Simulation summary

* ordered Ge0.75Si0.25 (P3m1, #156), uniaxial strain ε = +1.2% along [11-20]: GFN1-xTB (tight binding) calculated band gap 0.0 eV
* Al6Se7 (P21/m, #11): DFT-LDA calculated band gap 0.0 eV
* Cd2AgCCl (P4/mmm, #123): LAK calculated band gap 1.2 eV
* KLaSiS4 (P21/m): BLYP+D3(BJ) calculated band gap 2.7 eV
* CaAl2Si2 (P-3m1): SCAN calculated band gap 0.0 eV [measured: band gap 0 eV (CaAl2Si2 type, a metal, no gap)]
* PbSbAsO6 (P312, #149), (0001) in-plane biaxial strain of +1.2%: HSE06 hybrid DFT calculated band gap 2.9 eV
* BiSbTe3 (R3m, #160): HSE06 hybrid DFT calculated band gap 0.3 eV
* PtPdNi2Si4 (Pm), +2% biaxial strain in the (010) plane, other dimensions held: GGA-PBEsol calculated band gap 0.0 eV
* Y2LuLaO6 (P3m1, #156), (0001) in-plane biaxial strain of -0.75%: HSE06@PBE calculated band gap 5.9 eV
* Sr2ZrTiO6 (Fm-3m), on the lattice of Ba2ZrTiO6: GGA-PBEsol calculated band gap 2.3 eV
* InSbSe2Te (R3m, #160), (0001) in-plane biaxial strain of +2%: HSE06@PBE (remark: doubtful: the step to a band edge, which was taken from another method's bands, may not hold here) calculated band gap 0.2 eV
* In3P2As (Imm2): GW (G0W0@PBE) calculated band gap 0.8 eV
* TaAsI (R3m, #160), at a pressure of 1 GPa: r2SCAN+rVV10 calculated band gap 0.0 eV
* SnHfPb2O6 (Pmm2, #25): HSE06@PBE calculated band gap 3.5 eV
* Ni2PdCo3Fe2 (Pmm2, #25): WC calculated band gap 0.0 eV
* argutite (germanium dioxide), (001) in-plane biaxial strain of +0.75%: GW (G0W0@PBEsol) calculated band gap 3.0 eV [measured: unstrained GeO2 (rutile, P42/mnm): band gap 4.68 eV (10 K, optical absorption)]
* WSeTe, atomically thin sheet, +1.5% in-plane biaxial strain: HSE06 hybrid DFT calculated band gap 1.6 eV
* NaLiNi4O6 (P-3m1): revPBE (remark: doubtful) calculated band gap 0.0 eV
* SnCuAg2 (Pmn21, #31), (001) in-plane biaxial strain of -3.6%: GGA-PBE calculated band gap 0.0 eV
* AuLuGe (P63mc, #186), uniaxial strain ∥ [11-20]: +1.5%, transverse dimensions constant: GGA-PBE calculated band gap 0.0 eV
* lanthanum chloride (P63/m, #176), at the lattice parameters of LaBr3: PBE0 calculated band gap 6.2 eV [measured: LaCl3 (hexagonal, P63/m): band gap 7.0 eV (single crystal, Ce-doped)]
* ordered In0.5Al0.5N (P3m1, #156), biaxially strained by +1.5% in the (0001) plane, cell otherwise fixed: PBE0 calculated band gap 2.6 eV [measured: In0.5Al0.5N (alloy, wurtzite, P63mc): optical gap 2.56 eV (film, sputtered on sapphire, degenerate n-type 10^20-10^21 cm-3, Burstein-Moss shifted)]
* cadmium bromide, atomically thin sheet, at the lattice parameters of CdCl2: HSE06@PBE calculated band gap 4.3 eV
* AlIn2N3 (Immm, #71): HSE06 hybrid DFT calculated band gap 2.0 eV
* ordered ZnSe0.25S0.75 (P-43m, #215): revPBE+D3(BJ) calculated band gap 2.0 eV
* zinc thioaluminate (Fd-3m, #227): HSE06 hybrid DFT calculated band gap 3.4 eV [measured: band gap 3.42 eV (spinel)]
* LiNbO3 (Cmcm): RPBE calculated band gap 3.5 eV [measured: LiNbO3 (R3c): band gap 4.0 eV (approximate value)]
* chromium trioxide (Ama2, #40), uniaxial strain ε = +0.75% along [001]: HSE06 hybrid DFT (remark: doubtful: the step to a band edge, which was taken from another method's bands, may not hold here) calculated band gap 3.2 eV [measured: unstrained CrO3 (Ama2): optical gap 2.0 eV (crystalline)]
* GeSiAs2Cl2 (C2): PBE+D3(BJ) calculated band gap 0.9 eV
* AlBN2 (Pmc21, #26), uniaxial strain ε = +3% along [100]: DFT-LDA calculated band gap 4.3 eV
* Al3P2As (Pmn21, #31): HSE06@PBE calculated band gap 2.0 eV
* Zn6K2O7 (P42/mnm, #136), (001) in-plane biaxial strain of -2.4%: r2SCAN meta-GGA calculated band gap 1.5 eV